Formula & Symmetry & System & experimental value & Method & Remark & Result \\
\hline
rhombohedral ordered Ti0.5Hf0.5C & R-3m & - & - & GGA-PBE & - & D(E) averaged from about 0.2 eV below to about 0.2 eV above EF 0.147 states/eV per atom \\
alpha-MoSi2 & - & (110) in-plane biaxial strain of +2% & - & GGA-PBE & - & D(E) averaged from about 0.2 eV below to about 0.2 eV above EF 0.098 states/eV per atom; strain energy 16.45 meV atom⁻¹; mean in-plane stress σ∥ (positive = tensile) 9.396 GPa \\
Mg2ZrSnO6 & Fm-3m & - & - & GGA-PBE & - & V/N 13.6 Å3/atom \\
tetragonal ordered Sn0.1Si0.4Ge0.5 & I-4 & under uniaxial strain of +1.6% in the [001] direction, other dimensions fixed & - & GGA-PBEsol & - & hole effective mass (harmonic mean over directions) 0.108 mₑ; strain energy 2.167 meV atom⁻¹; uniaxial normal stress (compression negative) 1.972 GPa \\
orthorhombic Al8Co2TaTi & Imm2 & (001) in-plane biaxial strain of +2% & - & GGA-PBEsol & - & D(E) averaged from about 0.4 eV below to about 0.4 eV above EF 0.699 states/eV per atom; spin polarization around the Fermi energy 0.64 %; maximum atom-resolved spin moment 0.151 Bohr magnetons; strain energy 7.901 meV atom⁻¹; mean in-plane stress σ∥ (positive = tensile) 4.309 GPa \\
Pu2C3-type C3La2 & - & - & - & SCAN & doubtful: it includes the strain energy of another functional's geometry & enthalpy of formation -0.35 eV/atom \\
monoclinic CdIn2Mg2O8Si & Cm & - & - & PBE0@PBE & - & theoretical E_gap 3.74 eV \\
monoclinic CuTi2W3 & C2 & at a pressure of 12 GPa & - & r²SCAN & - & theoretical E_gap 0.00 eV \\
alpha-N4Si3 & P31c & (11-20) in-plane biaxial strain of +3% & unstrained N4Si3 (P31c): volume 10.49 Å³/atom (diffraction) & GGA-PBEsol & - & V/N 11.0 Å3/atom \\
hexagonal LiNa2NbO4 & P-6m2 & - & - & SevenNet-l3i5 (machine-learned potential) & without LO-TO splitting & highest-frequency Γ mode without LO–TO splitting 763 cm-1 \\
tetragonal NiRuSn8 & I-4c2 & - & - & SevenNet-0 (machine-learned potential) & - & elastic modulus C44 9.25 GPa; Poisson's ratio (Hill) 0.409; speed of sound (longitudinal, polycrystalline) 3.229 km s⁻¹; polycrystalline shear wave velocity 1.269 km s⁻¹; Debye temperature from elastic constants 149.9 K \\
trigonal AuCuSn2 & P3m1 & (0001) in-plane biaxial strain of -2.4% & - & r²SCAN & - & out-of-plane strain ε⊥ for the (0001) orientation 1.778 % \\
hexagonal NiPRe & P-62m & same cell size and shape as MnNiP & - & GGA-PBE & - & D(E) averaged from about 0.2 eV below to about 0.2 eV above EF 0.420 states/eV per atom \\
h-BN & P63/mmc & - & C33 27 GPa (hexagonal layered, inelastic x-ray scattering), C44 2.52 GPa (hexagonal, pyrolytic), Poisson's ratio 0.2 (hexagonal (h-BN)) & rev-vdW-DF2 & - & elastic modulus C33 34.56 GPa; elastic modulus C44 3.62 GPa; Poisson's ratio (Hill) 0.224 \\
orthorhombic Si2SrZn2 & Imm2 & - & - & PBEsol+D3 & doubtful: it includes the strain energy of another functional's geometry & enthalpy of formation -0.27 eV/atom \\
tetragonal B2CNi2Y & I4/mmm & - & - & GGA-PBE & - & D(E) averaged from about 0.2 eV below to about 0.2 eV above EF 0.460 states/eV per atom \\
orthorhombic ordered Mg0.5Zn0.5SnO2 & Pmmm & same cell size and shape as MgCd2ZnO4 & - & GGA-PBE & - & theoretical E_gap 0.00 eV \\
rhombohedral CSi6Sn & R3m & - & - & GFN1-xTB (tight binding) & - & D(E) averaged from about 0.2 eV below to about 0.2 eV above EF 0.275 states/eV per atom \\
HfO2 & I41/amd & - & HfO2 (phase not stated): formation enthalpy -1113 kJ/mol (298 K) & GGA-PBEsol & - & enthalpy of formation -3.30 eV/atom \\
tetragonal Al3AsP2 & I-4m2 & - & - & MACE-MPA-0 (machine-learned potential) & - & K0 93 GPa \\
rhombohedral NbTi & R-3m & at a pressure of 2.5 GPa & - & PET-OMat-S (machine-learned potential) & - & V/N 17.8 Å3/atom \\
tetragonal Cu2HfSe4Zn & I-42m & - & - & GGA-PBEsol & - & enthalpy of formation -0.57 eV/atom \\
AlN & F-43m & - & AlN (wurtzite, P63mc): bulk modulus 210 GPa (300 K, adiabatic, derived from single-crystal stiffnesses) & PET-OMat-S (machine-learned potential) & - & K0 190 GPa \\
Al2GaP2As & Imm2 & - & - & HSE06@PBE & - & theoretical E_gap 2.10 eV \\
antifluorite K2Te & - & (110) in-plane biaxial strain of +1% & - & LDA & - & strain energy 0.718 meV atom⁻¹; mean in-plane stress σ∥ (positive = tensile) 0.274 GPa \\
trigonal ordered Na0.5Li0.5S & P3m1 & - & - & WC & - & enthalpy of formation -0.96 eV/atom \\
wurtzite AlSb & P63mc & at a pressure of 0.5 GPa & AlSb (F-43m) at ambient pressure: shear modulus 31.9 GPa, Young's modulus 83 GPa (polycrystal, 298 K) & MACE-MPA-0 (machine-learned potential) & - & GH 24.34 GPa; aggregate Young's modulus Y (VRH) 63.54 GPa; elastic modulus C11 88.84 GPa; elastic modulus C12 42.16 GPa; elastic modulus C13 33.33 GPa; elastic modulus C33 94.04 GPa \\
tetragonal ordered CaTi0.5Zr0.5O3 & P4/mmm & at a pressure of 2 GPa & - & PET-OMAD-S+D3(BJ) (machine-learned potential) & - & V/N 12.2 Å3/atom \\
rhombohedral Al2BiO6Sc & R3 & - & - & MACE-MPA-0 (machine-learned potential) & - & K0 148 GPa \\
InAl2BP4 & P3m1 & +1.5% uniaxial strain along [0001], other dimensions held & - & HSE06@PBE & - & theoretical E_gap 0.95 eV \\
rhombohedral In2N4ScY & R-3m & R-3m-ordered, unlike-pair fraction 33% & - & GGA-PBEsol & - & V/N 12.6 Å3/atom \\
SrPbTi2O6 & P4/mmm & -3% biaxial strain in the (001) plane & - & r2SCAN+rVV10 & - & theoretical direct band gap 2.249 eV \\